We ran GGA-PBEsol on tetragonal LaPtGe3 (space group I4mm) (uniaxial ε_[001] = +3%, ε⊥ = 0) (remark: without LO-TO splitting) and found that its highest Γ-point phonon frequency is 226 cm⁻¹. We ran r²SCAN on tetragonal ScTiCu (space group P4/nmm) and found that its product of resistivity and electron mean free path along the c direction is 12.95 10⁻¹⁶ Ω m². When Ti2CuGe (space group P4/mmm) is calculated with HSEsol, the lowest q = 0 optical phonon frequency ν_opt (minus sign if imaginary) is 128.8 cm⁻¹. When WNiPd3 (space group Cm) is calculated with GGA-PBEsol, the incompressibility is 245 GPa. Measurements on BaZrO3 (Pm-3m) find a smallest direct gap of 4.86 eV (cubic perovskite, UV-visible transmittance). When cubic BZO is calculated with HSE, the calculated min. direct gap is 4.921 eV. When GeSiC2 (space group P-6m2) (+0.5% uniaxial strain along [11-20]) is calculated with r2SCAN+D3(BJ), the mean atomic volume is 15 A^3/atom. We ran PET-OMAD-S (machine-learned potential) on Cd2MgTe3 (space group Imm2) and found that its average lattice thermal conductivity at room temperature is 4.693 W/m-K and its isotropic average of the lattice thermal conductivity tensor at room temperature in the absence of isotopic disorder is 4.776 W/m-K. We ran r2SCAN-L on orthorhombic Hf2PdSi2 (space group Immm) (at 1.5 GPa) and found that its calculated bandgap energy is 0.0 eV. We ran MVS on rhombohedral ordered Ga0.2Al0.8P0.6As0.4 (space group R3m) and found that its effective mass of electrons is 0.34 m₀. We ran GGA-PBEsol on orthorhombic Al4GaP3Se3 (space group Pmm2) and found that its longitudinal acoustic velocity (polycrystalline average) is 5.338 km/s, its transverse elastic wave velocity in the polycrystal is 3.008 km/s and its θD^el is 354.7 K. We ran HSE on LiCuGa2SeS3 (space group P1) and found that its average distance d_avg from S to the 4 nearest atoms is 2.333 Å. We ran rev-vdW-DF2 on monoclinic MgPb3Sn2Te6 (space group C2/m) (at 4 GPa) and found that its calculated min. direct gap is 0.460 eV.